BaAu (Pnma): calculated and measured properties

Volume
- calculated, GGA-PBE: 34.2 Å³/atom
- calculated, GGA-PBEsol: 31.76 Å³/atom
- calculated, LDA: 30.73 Å³/atom
- calculated, MACE-MPA-0 (machine-learned potential): 34.62 Å³/atom
- calculated, PET-MAD-S 1.6 (machine-learned potential): 33.18 Å³/atom
- calculated, r2SCAN+rVV10: 32.56 Å³/atom
- calculated, r²SCAN: 33.48 Å³/atom
- calculated, BEEF-vdW: 35.33 Å³/atom
- calculated, SevenNet-l3i5 (machine-learned potential): 35.01 Å³/atom
- lab: 32.83 Å³/atom (diffraction)